DFT results

BiHgK (P63mc), NM calculation by HSE06 hybrid DFT -> cell volume per atom 37.7 Å³ per atom
Al2Pt2Eu (P4/nmm) by r2SCAN meta-GGA -> cell volume per atom 19.1 Å³ per atom
TiVH4 (R-3m) by r2SCAN meta-GGA -> cell volume per atom 6.8 Å³ per atom
ZnNaSb (Pnma) by GGA-PBE -> cell volume per atom 24.2 Å³ per atom [measured: ZnNaSb (P4/nmm): volume = 24.61 Å³/atom (diffraction)]
Mn5Mg2O12 (P2/m) by r2SCAN+U -> cell volume per atom 11.0 Å³ per atom
SrAuBi (F-43m) by r2SCAN meta-GGA -> cell volume per atom 30.3 Å³ per atom [measured: SrAuBi (P63/mmc): volume = 28.80 Å³/atom (diffraction)]
Li2FeO3 (C2) by r2SCAN meta-GGA -> cell volume per atom 8.4 Å³ per atom
RhCs2O2 (Immm) by r2SCAN meta-GGA -> cell volume per atom 20.5 Å³ per atom
Ga4NiLa5 (P-1) by r2SCAN meta-GGA -> cell volume per atom 27.0 Å³ per atom
Cu2CoSnSe4 (I-42m) by GGA-PBE -> cell volume per atom 23.1 Å³ per atom [measured: volume = 22.72 Å³/atom (diffraction)]
NaH2BCO5 (P-1) by r2SCAN+rVV10 -> cell volume per atom 9.5 Å³ per atom
FeMnO3 (Ibca) by r2SCAN+U -> cell volume per atom 10.5 Å³ per atom